DFT results

crystal	space group	case	experiment	method	remark	result
Ta2NbWSe8	Pmm2	Bi substituting for Se (next to 1 Ta and 2 W), 1 in 16	-	r2SCAN+rVV10	-	ΔE_sub 2.2 eV
Y2ZrSb3	I4/mmm, no. 139	Pb(Sb) (next to 2 Y and 4 Zr), 1/15 substitution	-	BEEF-vdW	-	ΔE_sub 1.0 eV
SrLa2RuO6	R-3, no. 148	-	-	TPSS	-	largest atomic spin magnetic moment 1.484 μB
WIr2Al	P4/mmm, no. 123	(110) surface, 6.0 Å thin film	-	SCAN+rVV10	-	DOS within ~0.2 eV of EF 0.686 states/eV per atom
zircon-type scandium orthovanadate	-	-	bulk modulus = 178 GPa (zircon, 300 K, high-pressure powder XRD)	PET-MAD-S 1.6 (machine-learned potential)	-	K0 154 GPa
MgCd2Te3	P3m1, no. 156	-	-	HSE06	-	theoretical widest band gap in the vicinity of the Fermi level 1.875 eV; theoretical energy separation between the highest filled and lowest empty states 1.875 eV
CeYRh2P2	Pc, no. 7	-	-	r²SCAN	-	density ρ 7.307 g/cm3; mean nearest-neighbour distance 2.562 Å; a-axis lattice constant 5.609 Å; lattice constant b 5.608 Å; c 7.715 Å; β angle of the conventional unit cell 111.5 °
YAu2Ga2	I4/mmm	(100) surface, 7.9 Å film	-	rMS-RPBEl	doubtful: it includes the strain energy of another functional's geometry	E_surf 1.1 J m⁻²
La6PSb5	C2/m	-	-	PBEsol	-	K0 60 GPa
SnHfGe2O7	C2, no. 5	neutral F(i), 33-atom cell, chemical potentials of the pure elements	-	SevenNet-l3i5 (machine-learned potential)	-	formation energy E_f -2.1 eV
Cs2RhF4Cl2	I4/mmm, no. 139	-	-	SevenNet-l3i5 (machine-learned potential)	-	volume 25 Å³ per atom
Ba2Pt3PdGe4	P-4m2, no. 115	-	-	LDA	-	DOS within ~0.4 eV of EF 0.542 states/eV per atom
Ir8Pt	I4/mmm, no. 139	(100) surface, 16.3 Å thin film	-	r²SCAN	-	mean nearest-neighbour distance 2.648 Å; slab thickness d between the centres of the outermost atoms 14.72 Å; shortest interatomic distance 2.586 Å
InAl3As3Sb	Cm	(010) surface, 10.4 Å film	-	HSE06	-	E_surf 0.7 J m⁻²
MnAu2Zn	Fm-3m, no. 225	(110) surface, 6.6 Å thin film	-	optPBE-vdW	doubtful: it includes the strain energy of another functional's geometry	E_surf 1.0 J m⁻²
Tl4ZrSe4	C2/m, no. 12	-	-	r2SCAN+rVV10	doubtful	effective mass of electrons 0.60 m0
HfFe4Al	F-43m, no. 216	W(Hf), 1/4 substitution	-	HSE06	-	DOS within ~0.4 eV of EF 0.571 states/eV per atom; degree of spin polarisation around EF -31.29 %; total magnetic moment per cell 36.23 μB; largest atomic spin magnetic moment 2.786 μB
aluminate sodalite Cd4Al6O12S	-	neutral Al(Cd), 46-atom cell, chemical potentials of the pure elements	-	PBEsol	-	formation energy E_f -1.6 eV
CsHgBiF6	P312, no. 149	-	-	PBEsol	-	C33 17.62 GPa; C44 8.05 GPa; Voigt-Reuss-Hill Poisson ratio ν_VRH 0.359; vL (polycrystal) 2.365 km/s; vt (polycrystal) 1.109 km/s; θD from the mean sound velocity 130.6 K
HfZr2Ag	P4/mmm, no. 123	(110) surface, 8.9 Å thin film	-	r²SCAN	-	work function 3.9 eV
Ti4InGeC2	P-6m2	(11-20) surface, 4.6 Å film	-	SevenNet-0 (machine-learned potential)	-	E_surf 1.9 J m⁻²
Co4NiAl5	P4/mmm, no. 123	-	-	MACE-MPA-0 (machine-learned potential)	-	volume 12 Å³ per atom
YSc2Sb3	I4/mmm, no. 139	(100) surface, 4.2 Å thin film	-	r2SCAN+SOC	doubtful: it includes the strain energy of another functional's geometry	E_surf 0.9 J m⁻²
A15 V3Au	Pm-3n, no. 223	-	-	r2SCAN+SOC	-	DOS within ~0.4 eV of EF 1.331 states/eV per atom
HgZn2S2Se	P3m1, no. 156	-	-	r²SCAN	-	a-axis lattice constant 3.989 Å; c 9.870 Å
molybdic anhydride (MoO3)	Pnna, no. 52	N(O) (next to 1 Mo), 1/24 substitution	-	PBEsol	-	total magnetic moment per cell 1 μB; largest atomic spin magnetic moment 0.422 μB
Ta2S	-	Cl substituting for S in a sheet, 1 in 8	-	optB88-vdW	doubtful: it includes the strain energy of another functional's geometry	ΔE_sub 0.6 eV
LiF2H	R-3m, no. 166	O(F), 1/16 substitution	-	r²SCAN	-	ΔE_sub 4.2 eV
MoMnGaC	P-3m1	(11-20) surface, 7.4 Å film	-	HSE06	doubtful: it includes the strain energy of another functional's geometry	E_surf 2.0 J m⁻²
Hf2Ti4In3	C2/m, no. 12	-	-	r²SCAN	-	a-axis lattice constant 14.93 Å; lattice constant b 3.211 Å; c 7.902 Å
sodium carbodiimide (Na2CN2)	C2/m, no. 12	(010) surface, 9.9 Å thin film	-	r2SCAN+rVV10	-	theoretical energy gap 3.2 eV
La6PS5	C2/m, no. 12	(010) surface, 18.6 Å thin film	-	N12	-	work function 1.9 eV